With r2SCAN meta-GGA, we obtain for LuVH4 in P4/mmm a largest atomic magnetic moment of 1.40 μB, a magnetization of 0.41 T, an absolute DOS spin polarization at EF of 3 % and an energy change from FM to the most stable non-FM ordering of 13 meV per magnetic atom.
Calculations on orthorhombic Ca2BC2N2(CN) in No. 44 with r2SCAN meta-GGA yield a calculated direct band gap of 0.22 eV.
Calculations on triclinic NbSiSe4Br4 in No. 2 with r2SCAN meta-GGA yield a V/N of 33.2 Å³/atom.
Calculations on TiVGeC in P63mc with r2SCAN meta-GGA yield a calculated electronic band gap of 0.00 eV.
Calculations on tetragonal NaLaTe4 in No. 125 with r2SCAN meta-GGA yield a V/N of 33.2 Å³/atom.
With HSE06 hybrid DFT, we obtain for K2MgH4 in I4/mmm a calculated direct band gap of 4.92 eV.
Calculations on tetragonal Na3RhH4 in No. 139 (gap: HSE06, wavelength: 589, thickness: 500) with r²SCAN with independent particles and HSE06's gap, at long wavelengths yield an independent-particle refractive index in the long-wavelength limit of 2.26 and a static birefringence Δn (IPA) of 0.333.
Calculations on monoclinic Ca4BiBr5 in No. 12 with r²SCAN+rVV10 (remark: the crystal is unstable) yield an energy required to release solid Br of 3.39 eV per Br atom.
Calculations on orthorhombic K2CrIr3P4 in No. 21 with r2SCAN meta-GGA yield a ΔEf of -0.67 eV atom⁻¹.
Calculations on rhombohedral Na2Ba2V3F12 in No. 146 with r²SCAN+U yield a V/N of 15.9 Å³/atom.
Calculations on tetragonal Ag2InGaTe4 in No. 82 with r²SCAN+rVV10 yield a net spin moment of 0.00 μB per atom.
Calculations on rhombohedral Cs2LiMoCl6 in No. 148 with r²SCAN+U+rVV10 yield a ΔEf of -1.88 eV atom⁻¹.
Calculations on Ba3Ti3O10 in P4/mmm with DFT (PBE) yield a ΔEf of -2.79 eV atom⁻¹.
Calculations on MgOsF6 in R-3 with r2SCAN meta-GGA yield a ΔEf of -2.60 eV atom⁻¹.
With r²SCAN+rVV10, we obtain for LiNbN2 in I41md a ρ of 5.07 g cm⁻³, an energy above the convex hull of competing phases of 25 meV atom⁻¹ and a cohesion energy of 5.65 eV atom⁻¹.
With r2SCAN meta-GGA, we obtain for cubic CuF3 in No. 204 a V/N of 11.7 Å³/atom.
Calculations on triclinic Sr12(O2)13 in No. 2 with G0W0 from r²SCAN yield an offset of the lowest direct bandgap above the fundamental bandgap in one-shot GW before excitonic corrections of 0.00 eV.
Calculations on trigonal NaTa2S4 in No. 164 with r²SCAN+rVV10 yield a ΔEf of -1.32 eV atom⁻¹.
When SbI3 (R-3) is measured, the formation enthalpy is -98 kJ/mol, or -0.254 eV/atom (298 K). With HSE06+D3, we obtain for hexagonal SbI3 in No. 194 a ΔEf of -0.16 eV atom⁻¹.
With rev-vdW-DF2, we obtain for monoclinic Cs5IBr4 in No. 12 a ρ of 4.54 g cm⁻³ and an energy above the convex hull of competing phases of 8 meV atom⁻¹.
As measured, MnF3 (monoclinic, C2/c) has an ordered moment of 4 μB (for Mn, 4.2 K). With r²SCAN+U, we obtain for trigonal MnF3 in No. 152 a largest atomic magnetic moment of 3.32 μB, a magnetization of 0.91 T and an energy change from FM to the most stable non-FM ordering of 21 meV per magnetic atom.
Calculations on orthorhombic CeRhGe2 in No. 63 with r2SCAN meta-GGA yield a largest atomic magnetic moment of 0.92 μB, a magnetization of 0.00 T, an absolute DOS spin polarization at EF of 0.0 % and an energy change from FM to the most stable non-FM ordering of -5 meV per magnetic atom.
With r2SCAN meta-GGA, we obtain for Cs2NiI6 in Fm-3m a net spin moment of 0.00 μB per atom.
Calculations on half-Heusler TiCoSb with r2SCAN meta-GGA yield a ρ of 7.57 g cm⁻³, an energy above the convex hull of competing phases of -280 meV atom⁻¹ and a cohesion energy of 4.64 eV atom⁻¹.
Calculations on tetragonal KOH·2H2O in No. 99 with r²SCAN+rVV10 yield a calculated electronic band gap of 5.55 eV.
Calculations on Mg(IO3)2 in P21 with DFT (PBE) yield a V/N of 15.9 Å³/atom.
Calculations on monoclinic Y2CrTe4 in No. 10 with DFT (PBE) yield a ρ of 5.68 g cm⁻³, a cohesion energy of 4.10 eV atom⁻¹ and an electronic density of states at the Fermi level N(EF) of 0.45 per eV per atom.
With r2SCAN meta-GGA, we obtain for hexagonal TaNbN2 in No. 187 a shear modulus of 244 GPa and an elastic modulus of 593 GPa.
Calculations on CoF3 in C2/c (transition: Néel) with r²SCAN+U fit to orders yield a Weiss temperature θ from a fit to spin-configuration energies of -563 K, a magnon band width W_mag (fit to spin configurations) of 68 meV and a magnon speed from a fit to the energies of magnetic configurations of 22.7 km s⁻¹.
Calculations on AgAuF4 in P4/mcc with r2SCAN meta-GGA yield a net spin moment of 0.00 μB per atom.
With PBE0, we obtain for Ba4Mg3(CO3)6(C2O4) in P-1 a ρ of 3.82 g cm⁻³ and an energy above the convex hull of competing phases of 31 meV atom⁻¹.
Experimentally, CsSnI3 (Pnma) has a volume of 43.59 Å³/atom (300 K, diffraction). Calculations on CsSnI3 in Pnma with r2SCAN meta-GGA yield a V/N of 47.3 Å³/atom.